DFT results

L10 CoPt (P4/mmm), (110) surface plane, 5.6 Å film; PBEsol; magnetization M: 1.2 μB/atom
Cu2InAlO4 (P2/m); PBE+D2 (remark: doubtful: it includes the strain energy of another functional's geometry); formation energy from the elements: -1.6 eV per atom
GeSi3C3Sn (Cm), (010) surface, 3.4 Å film; PBEsol; mean distance to the closest neighbouring atom: 1.903 Å; film thickness t from the outermost nuclear positions: 2.693 Å; shortest interatomic distance: 1.686 Å
Sn2GeSe6 (C2/m), neutral Ge-on-Se antisite (next to 1 Ge and 2 Sn), 27-atom cell; PBE+D3(BJ); avg. 1NN radial relaxation around the defect (+ outward, − inward): 0.230 Å; maximum host-atom displacement: 0.789 Å
matteuccite (NaH3SO5), N(O) defect (site 5 of 5), 5% N; PBEsol; total spin magnetic moment of the cell: 1 μ_B
Na2Mg2SbAs (Pmma); HSE06+D3(BJ); calculated largest energy gap near the Fermi level: 1.728 eV; calculated ε(lowest unoccupied) − ε(highest occupied): 1.728 eV
C54 TiSi2 (Fddd), (010) surface, 6.1 Å film; PBEsol; mean distance to the closest neighbouring atom: 2.502 Å; film thickness t from the outermost nuclear positions: 5.147 Å; shortest interatomic distance: 2.473 Å
gamma-Fe2SiO4, Nb(Si) defect, 1 in 4; PBE (remark: doubtful: it includes the strain energy of another functional's geometry); energy of substitution: 0.2 eV
ordered Mg0.5Zn0.5O (Cm), V(O)⁰ defect (site 3 of 8), 32-atom cell, from the pure elements; SevenNet-0 (machine-learned potential); defect formation energy: 5.5 eV
ferroelectric LiNbO3, (11-20) surface plane, 10.1 Å film; r2SCAN (remark: doubtful: it includes the strain energy of another functional's geometry); surface formation energy: 1.2 J m⁻²
ordered GaSe0.5S0.5 (P3m1), two-dimensional structure, 1 layer; HSE06@PBE (remark: doubtful); conduction band minimum below the vacuum level: 3.6 eV
Li2NbBiO6 (R3), Sn(Bi) defect, 1 in 4; PBE+U; maximum local spin moment: 0.099 μ_B
LuAl3O6 (Cm), V(O)⁰ defect (site 3 of 6), 30-atom cell, from the pure elements; PBE; defect formation energy: 6.5 eV
ordered MoS1.5Se0.5 (Cm), two-dimensional structure, 1 layer; PBE+D3(BJ); mean distance to the closest neighbouring atom: 2.421 Å; vertical distance between the top and bottom atoms: 3.294 Å; a-axis lattice constant: 3.184 Å; b lattice parameter: 5.510 Å
β-MoSi2 (P6222), Zr substituting for Mo, 1 in 9; PBEsol; calculated ε(lowest unoccupied) − ε(highest occupied): 0.000 eV
HfZrMo2W2 (Imm2); RPBE (remark: doubtful: it includes the strain energy of another functional's geometry); alloy formation enthalpy from the F-43m parent compounds HfZrW4 and HfZrMo4: 3.359 meV per atom
TiHfCN (R3m), V(Hf)⁰ defect, 28-atom cell, from the pure elements; LDA (remark: doubtful: it includes the strain energy of another functional's geometry); defect formation energy: 6.4 eV
CdZnSe2 (Cm), (010) surface, 10.3 Å film; PBEsol; surface formation energy: 0.3 J m⁻²
GeSi5 (P3m1), (11-20) surface plane, 5.9 Å film, hydrogen-capped; PBE; ionization energy: 4.8 eV
enargite-type Cu3PS4, H(i)⁰ defect, 32-atom cell, from the pure elements; r2SCAN; defect formation energy: 1.5 eV
GeC3 (P-4m2), V(C)⁰ defect (next to 2 C), 32-atom cell, C-rich; r2SCAN (remark: doubtful: it includes the strain energy of another functional's geometry); defect formation energy: -0.5 eV
MnFe2Al (R-3m), V(Al)⁰ defect, 32-atom cell; LDA; avg. 1NN radial relaxation around the defect (+ outward, − inward): -0.092 Å; maximum host-atom displacement: 0.110 Å
Ti2CSi (Imm2); LDA (remark: doubtful: it includes the strain energy of another functional's geometry); formation energy from the elements: -0.5 eV per atom
Ag (Fm-3m), (311) surface, 12.5 Å film; SCC-DFTB (tight binding); N(E) within ~0.2 eV of E_F: 0.315 states/eV per atom
Zr3Cd, (111)-oriented film, about 8 Å thick; PBEsol; N(E) within ~0.2 eV of E_F: 1.512 states/eV per atom
hexagonal Gd2O3; MACE-MPA-0 (machine-learned potential); atomic volume: 14 Å3/atom [measured: Gd2O3 (Ia-3): volume = 15.70 Å³/atom (diffraction)]
NiIn2 (Fm-3m), H(i)⁰ defect, 24-atom cell; r2SCAN; maximum host-atom displacement: 0.092 Å
Au3Ag3Sn2 (P-6m2), V(Sn)⁰ defect (site 2 of 2), 24-atom cell, from the pure elements; PBEsol (remark: doubtful); defect formation energy: 1.1 eV
ordered Sn0.125Ge0.625Si0.25 (P3m1), Bi(Sn) defect, 1 in 4; PET-OMat-S (machine-learned potential); energy of substitution: 0.8 eV
SiGe3N4O2 (P1); LDA (remark: doubtful: it includes the strain energy of another functional's geometry); alloy formation enthalpy from the Cmc21 parent compounds Si2N2O and Ge2N2O: 1.562 meV per atom
rock-salt NaCl (Fm-3m); HSE06@PBE; calculated band gap: 6.3 eV [measured: band gap = 8.97 eV]
TiAu4 (I4/m), (110) surface plane, 4.5 Å film; EAM (force field); surface formation energy: 1.1 J m⁻²